Computed values

Li3VO4 [I-42m] | PET-OMat-S (machine-learned potential) (remark: without LO-TO splitting) | highest phonon wavenumber at q = 0 (without LO–TO splitting) 799 1/cm; vs experimental value: Li3VO4 (Pmn21): highest zone-centre phonon 884 cm⁻¹ (powder, infrared absorption)
tetragonal CdPb4SSe4 [I-4m2, no. 119], on the lattice of CdHg4SSe4 | r²SCAN (remark: without LO-TO splitting) | highest phonon wavenumber at q = 0 (without LO–TO splitting) 279 1/cm
triclinic As4S3O [P1, no. 1], +3% biaxial strain in the (001) plane | r2SCAN+D3(BJ) (remark: without LO-TO splitting) | highest phonon wavenumber at q = 0 (without LO–TO splitting) 508 1/cm
tetragonal LiAgAl2Se4 [I-42m, no. 121], +5.4% shear strain between [110] and [001] | GGA-PBEsol (remark: without LO-TO splitting) | highest phonon wavenumber at q = 0 (without LO–TO splitting) 406 1/cm